lithium indium oxide in P4/mmm, no. 123, relaxed from P4/mmm; HSEsol (remark: doubtful: so small a gap may close between the k-points); calculated band gap: 0.02 eV; vs experiment: LiInO2 (tetragonal, I41/amd): band gap = 4.0 eV (powder, UV-vis diffuse reflectance)
InAl5 in C2/m, no. 12, +4.5% [001] uniaxial strain; GGA-PBEsol; volume: 17.8 Å³/atom
Ti3Pd5 in P4/mmm, no. 123; GGA-PBEsol; volume: 15.0 Å³/atom
RuNbN2 in Pmm2, no. 25; GGA-PBE; density of states within about 0.2 eV of the Fermi level: 0.497 states/eV per atom; mean Fermi velocity: 3.478 10⁵ m/s
stishovite (silica), -3.6% strain along [110], no Poisson relaxation; GGA-PBEsol; energy relative to the unstrained cell: 22.80 meV/atom; uniaxial stress, positive in tension: -26.49 GPa
AgInCl4 in C2/m, +1.5% biaxial strain in the (100) plane; PBE+D3(BJ) (remark: without LO-TO splitting); top optical phonon: 276 cm-1
Hf3ZrSe8 in Amm2; SevenNet-0 (machine-learned potential); lowest optical phonon at the zone centre (negative if imaginary): 55.52 cm⁻¹
Mo2SSe3 in P3m1, no. 156, biaxial ε∥ = +1%, (0001) plane; PBE+D3(BJ) (remark: doubtful); mean electron mass: 0.60 m_e
In4Ga3P6As in Cm, no. 8; r2SCAN+D3(BJ); hole mass (harmonic mean over directions): 0.179 m_e
Y2Sc3AlN6 in C2/m, no. 12, external pressure of 10 GPa; GGA-PBE (remark: doubtful: the gap is so narrow that the bands may be crossed or inverted); calculated smallest direct gap: 0.967 eV
NiCu2Al in P2/m, +1.2% biaxial strain in the (010) plane; DFT-LDA; volume: 11.4 Å³/atom
Pt3Fe in C2/m, no. 12; GGA-PBE; mean distance from the Pt site to its 12 nearest neighbours: 2.768 Å
TiSnS4, ultrathin sheet, biaxial in-plane strain ε = +4.8%; HSEsol; electron affinity: 6.32 eV
antimony selenide in Pnma, no. 62, -1.5% strain along [001], no Poisson relaxation; PBE+D3(BJ) (remark: doubtful: the k-points may have missed a band edge, or a crossing of bands); mean electron mass: 0.16 m_e; vs experiment: unstrained Sb2Se3 (Pnma): electron mass = 2.2 m_e
InGaMgO4 in R3m, no. 160, shear strain of +1.2% between the [1-100] and [0001] directions; DFT-LDA; mean distance to the nearest neighbour: 1.962 Å; shortest distance from Mg to its first shell of neighbours: 1.955 Å; longest distance from Mg to its first shell of neighbours: 1.971 Å
hcp cobalt, biaxial ε∥ = +0.8%, (0001) plane; MEAM (force field); volume: 11.2 Å³/atom; vs experiment: unstrained Co (P63/mmc): volume = 11.07 Å³/atom (diffraction)